First-principles data

With r2SCAN, we obtain for LiBiOS (space group P4/nmm, no. 129) an average electron effective mass of 0.28 m_e. Calculations on h-boron nitride (+3% biaxial strain in the (0001) plane, other dimensions held) with vdW-DF (remark: doubtful) yield a directional harmonic mean hole mass ⟨1/m$_{h}$*⟩⁻¹ of 1.101 m_e. Calculations on NiO (space group P42/mmc) with PET-OMAD-S (machine-learned potential) (remark: without LO-TO splitting) yield a highest-frequency Γ mode without LO–TO splitting of 669 cm-1. As measured, NiO (R-3m) has a highest zone-centre phonon of 398.6 cm⁻¹ (295 K, infrared reflectivity). With r2SCAN, we obtain for ordered Ta$_{0.25}$Nb$_{0.75}$Se$_{2}$ (space group P2/m, no. 10) (+0.75% uniaxial strain along [100]) a density of states within about 0.4 eV of the Fermi energy of 0.605 states/eV per atom, a strain energy of 0.287 meV per atom and a uniaxial stress (+ tensile, − compressive) of 0.476 GPa. Calculations on strontium cerium oxide (space group P3m1, no. 156) with PW91 yield a directional harmonic mean hole mass ⟨1/m$_{h}$*⟩⁻¹ of 3.049 m_e. Calculations on HfZrO4 (space group P-4m2) (+1.2% uniaxial strain along [001]) with revPBE yield a V/N of 11.7 Å^3/atom. Calculations on the cadmium zinc telluride Cd$_{2}$ZnTe$_{3}$ (space group P3m1, no. 156) (-1.2% biaxial strain in the (0001) plane) with PET-OMat-S (machine-learned potential) yield a V/N of 33.5 Å^3/atom. With PBEsol, we obtain for Al3AsSb2 (space group Imm2) (remark: doubtful) an ε$_{s}$ of 13.2. With WC, we obtain for Cs2ClBr (space group P4/mmm) a V/N of 35.4 Å^3/atom. Calculations on scandium orthoaluminate (space group R3c, no. 161) with MACE-MPA-0+D3(BJ) (machine-learned potential) yield an elastic stiffness constant C$_{44}$ of 105.7 GPa, a Hill-averaged Poisson ratio of 0.259, a polycrystalline longitudinal elastic wave velocity v$_{l}$ of 8.916 km/s, a polycrystalline shear wave velocity of 5.085 km/s and an elastic-constant Debye temperature T$_{D}$ of 786.5 K. When ScAlO3 (perovskite, Pnma) is measured, the longitudinal speed of sound is 10.08 km/s (isotropic aggregate value) and the transverse speed of sound is 5.72 km/s (isotropic aggregate). Calculations on the lanthanum titanium bismuth oxide LaTi$_{2}$BiO$_{6}$ (space group R32, no. 155) with r2SCAN yield a density of states within about 0.2 eV of the Fermi energy of 0.415 states/eV per atom. Calculations on beta-germanium(IV) nitride (-0.75% biaxial strain in the (0001) plane) with PET-MAD-S 1.6 (machine-learned potential) yield a strain energy of 1.731 meV per atom and an average in-plane stress (tensile positive) of -3.000 GPa. With LDA, we obtain for ordered Zr$_{0.25}$Ti$_{0.75}$O$_{2}$ (space group C2/m, no. 12) a V/N of 10.7 Å^3/atom. Calculations on the cadmium copper gallium oxide Cd$_{4}$CuGaO$_{6}$ (space group P2/m, no. 10) with PBE yield a V/N of 12.3 Å^3/atom. With rigid-ion Morse (force field), we obtain for GeSi$_{2}$O$_{6}$ (space group C222, no. 21) (-1.6% biaxial strain in the (001) plane) a V/N of 14.7 Å^3/atom. Calculations on ordered W$_{0.5}$Mo$_{0.5}$N (space group P$\bar{3}$m1, no. 164) (+1.2% biaxial strain in the (0001) plane) with PBE yield a density of states within about 0.2 eV of the Fermi energy of 0.436 states/eV per atom and an avg. Fermi velocity v$_{F}$ of 7.295 10⁵ m/s. Calculations on ScBa$_{2}$SbO$_{6}$ (space group P4/mmm, no. 123) with r2SCAN (remark: doubtful) yield a directional harmonic mean hole mass ⟨1/m$_{h}$*⟩⁻¹ of 1.641 m_e. Calculations on Pt$_{2}$CuAl intermetallic (space group P4/mmm, no. 123) (-1.5% uniaxial strain along [110]) with TPSS yield a computed E$_{g}$ of 0.00 eV. Calculations on CuMgPI (space group P4/mmm, no. 123) (on the lattice of MgCuPBr) with PBEsol+SOC yield a density of states within about 0.2 eV of the Fermi energy of 0.533 states/eV per atom. Calculations on ordered W$_{0.25}$Mo$_{0.75}$Se$_{3}$ (space group Pm, no. 6) with LDA (remark: doubtful) yield an average electron effective mass of 0.74 m_e. Calculations on CuS (space group P63mc) with PBEsol yield a density of states within about 0.2 eV of the Fermi energy of 0.757 states/eV per atom. Calculations on a two-dimensional crystal of WSSe (+1% biaxial strain in its plane) with MACE-MPA-0+D3(BJ) (machine-learned potential) yield a strain energy of 2.768 meV per atom and an avg. in-plane σ$_{2D}$ (tension > 0) of 1.462 N/m. With PBEsol, we obtain for the hafnium zirconium nitride Hf$_{5}$ZrN$_{6}$ (space group P2/m, no. 10) (+2.25% shear strain between [010] and [001]) a mean distance to the closest neighbouring atom of 2.221 Å, a smallest first-neighbour distance of hafnium of 2.200 Å and a maximum first-shell bond length around hafnium of 2.276 Å. With PBE, we obtain for Mg2SnGeO6 (space group R3) (-1% biaxial strain in the (11-20) plane) a c of 13.67 Å, a mass per unit volume of 5.286 g/cc, a mean distance to the closest neighbouring atom of 1.966 Å, a smallest first-neighbour distance of oxygen of 1.890 Å, a maximum first-shell bond length around oxygen of 2.180 Å and an out-of-plane strain normal to (11$\bar{2}$0) of 0.702 %. With Stillinger-Weber (force field), we obtain for ordered ZnS$_{0.5}$Se$_{0.5}$ (space group Cm, no. 8) (+1% biaxial strain in the (100) plane, other dimensions held) a strain energy of 2.527 meV per atom and an average in-plane stress (tensile positive) of 1.864 GPa. With optB88-vdW, we obtain for ReNbS$_{2}$Se$_{2}$ (space group P$\bar{6}$m2, no. 187) (-1.5% biaxial strain in the (0001) plane) a density of states within about 0.2 eV of the Fermi energy of 0.799 states/eV per atom, a strain energy of 6.630 meV per atom and an average in-plane stress (tensile positive) of -3.358 GPa. Calculations on elemental iron (space group I4/mmm, no. 139) (-3% biaxial strain in the (100) plane) with PBEsol yield a net magnetic moment μ of 0.00 Bohr magnetons per atom. In experiments on Fe (bct, I4/mmm), the saturation moment per atom is 2.2 μB (40 K, 0.8 nm film on MgO(001), Au capped, polarised neutron reflection). With PBE, we obtain for Ti$_{2}$CSi (space group R$\bar{3}$m, no. 166) (-1.6% biaxial strain in the (0001) plane) a density of states within about 0.2 eV of the Fermi energy of 0.458 states/eV per atom and an avg. Fermi velocity v$_{F}$ of 4.038 10⁵ m/s. Calculations on ordered PbGe$_{0.25}$Sn$_{0.75}$ (space group P2, no. 3) (+2% uniaxial strain along [001]) with PBEsol+SOC yield a density of states within about 0.2 eV of the Fermi energy of 0.148 states/eV per atom. With PBEsol, we obtain for GeSi5N8 (space group I-4) (+3% biaxial strain in the (100) plane) a V/N of 10.1 Å^3/atom. Calculations on zinc silicon nitride (space group R$\bar{3}$m, no. 166) (on the lattice of ZnGeN2) with PBEsol yield a shear modulus (VRH average) of 71.34 GPa, an E$_{Hill}$ of 185.6 GPa, an elastic stiffness constant C$_{11}$ of 348.3 GPa, an elastic stiffness constant C$_{12}$ of 85.27 GPa and an elastic stiffness constant C$_{13}$ of 43.07 GPa. With PET-MAD-S 1.6 (machine-learned potential), we obtain for GaAlNAs (space group P3m1) a frequency of the lowest Γ-point optical mode (negative values denote imaginary frequencies) of 128.4 cm-1.